DFT results

cubic scandium mononitride | PBE0 | calculated smallest valence-to-conduction band gap at the same k-point 2.679 eV [measured: smallest direct gap = 2.1 eV (rock-salt)]
orthorhombic PtAgCu2 [Pmm2] | PBEsol | mean density of states in a window of roughly ±0.2 eV centred on EF 0.359 states/eV per atom | mean Fermi speed 6.655 10⁵ m/s
tetragonal Pb3SSeTe [I4mm] | PBEsol (remark: doubtful: the gap is so narrow that the bands may be inverted) | hole effective mass mh* harmonically averaged over directions 0.146 m₀
rhombohedral YFe3 [R-3m], -1.6% biaxial strain in the (0001) plane | MACE-MPA-0 (machine-learned potential) | strain-induced change in total energy 4.241 meV per atom | half-trace of the in-plane stress tensor (compression negative) -2.745 GPa
β-quartz-type beryllium difluoride | r2SCAN | energy relative to the P3121 phase 12.67 meV per atom
tetragonal Ti2CoAl [P4/mmm] | MS2 | mean density of states in a window of roughly ±0.2 eV centred on EF 0.903 states/eV per atom | mean Fermi speed 2.486 10⁵ m/s | spin polarization P close to the Fermi level 12.61 % | highest spin moment of any atom 1.079 μB
Ga4P3As [Cm], +3% uniaxial strain along [010] | SCAN | hole effective mass mh* harmonically averaged over directions 0.188 m₀
ZB indium(III) phosphide | LDA (remark: doubtful) | low-frequency dielectric constant 15.2 [measured: static permittivity = 12.4 (cubic)]
AlGaAsN [I212121] | TPSS | calculated Eg 1.18 eV
HfSi5C6 [P3m1] | r2SCAN | volume 11.2 A^3/atom
hexagonal MoReS4 [P-6m2] | rev-vdW-DF2 | mean density of states in a window of roughly ±0.2 eV centred on EF 0.611 states/eV per atom
cubic MoNbCo4 [F-43m] | PBEsol | volume 11.9 A^3/atom
hexagonal Ge3P4 [P63/m] | PET-MAD-S 1.6 (machine-learned potential) | volume 23.8 A^3/atom
trigonal ordered HfS0.5Se1.5 [P3m1], -1.5% biaxial strain in the (0001) plane | B3LYP | calculated Eg 1.17 eV [measured: unstrained HfS0.5Se1.5 (alloy, P-3m1): band gap = 1.35 eV (300 K, optical absorption edge)]
rhombohedral zinc(II) selenide (ZnSe) [R3m] | PBEsol+D3(BJ)+U | calculated Eg 1.67 eV [measured: ZnSe (zincblende, F-43m): band gap = 2.7 eV (298 K)]
hexagonal TaMoS4 [P-6m2], +1% biaxial strain in the (0001) plane | LDA | mean density of states in a window of roughly ±0.2 eV centred on EF 0.399 states/eV per atom
Ru3Ni [Cmc21] | PBE | longest Ni bond length in the first coordination shell 2.689 angstrom
PdIn [Pm-3m], +2% biaxial strain in the (001) plane | PBE (remark: without LO-TO splitting) | highest-frequency Γ mode without LO–TO splitting 129 cm^-1
monoclinic SnSi11 [Cm] | PET-OMat-S (machine-learned potential) | volume 21.5 A^3/atom
tetragonal CuPbP2 [I-42d] | PBE | heat of formation 0.13 eV per atom
hexagonal LiCu3In2 [P63/mmc] | r2SCAN (remark: doubtful: it includes the strain energy of another functional's geometry) | heat of formation 0.06 eV per atom
tetragonal ordered Hg0.75Zn0.25 [I4/mmm] | PBE+D4 | mean density of states in a window of roughly ±0.2 eV centred on EF 0.317 states/eV per atom | energy relative to the Pm-3m phase -2.38 meV per atom
rhombohedral NiZnTi2O6 [R3], -1% uniaxial strain along [1-100] | WC (remark: doubtful) | electron effective mass m* 2.70 m₀
monoclinic TiV3O8 [Cm], -3.6% biaxial strain in the (001) plane | PBEsol | magnetic moment per atom 0.25 μB/atom
cubic perovskite BaMoO3, +2% biaxial strain in the (110) plane | MACE-MPA-0 (machine-learned potential) | volume 14.6 A^3/atom
NbTaC [P3m1] | PBE | C13 129.2 GPa | C33 461.4 GPa | C44 109.0 GPa | VRH Poisson's ratio 0.275 | longitudinal acoustic velocity (polycrystalline average) 6.032 km s⁻¹ | transverse sound velocity vt of the polycrystalline aggregate 3.361 km s⁻¹
rocksalt lead(II) selenide | GW (G0W0 from PBE) | calculated Eg 0.49 eV [measured: band gap = 0.27 eV (approximate)]
orthorhombic InGaPAs [Pmm2] | AM05 (remark: doubtful: the gap is so narrow that the bands may be crossed or inverted) | calculated Eg 0.07 eV
tetragonal Fe2Co3Ni3 [P-4m2], +1% biaxial strain in the (001) plane | LDA | lattice parameter along the a axis 3.497 angstrom | cell parameter along the c axis 6.725 angstrom | mass per unit volume 9.382 g cm⁻³ | mean distance to the closest neighbouring atom 2.418 angstrom | min. Co–1NN distance 2.417 angstrom | longest Co bond length in the first coordination shell 2.473 angstrom
trigonal Ag2CdIn2S5 [P3m1] | PBE+D3(BJ) (remark: doubtful) | cell parameter along the c axis 35.27 angstrom
RbLiCu2Te2 [P-3m1] | PBE | lowest optical-branch frequency at the BZ center (negative for an imaginary mode) 25.94 cm^-1
orthorhombic titanium orthosilicate (TiSiO4) [Cmmm] | PBE+U | hole effective mass mh* harmonically averaged over directions 1.843 m₀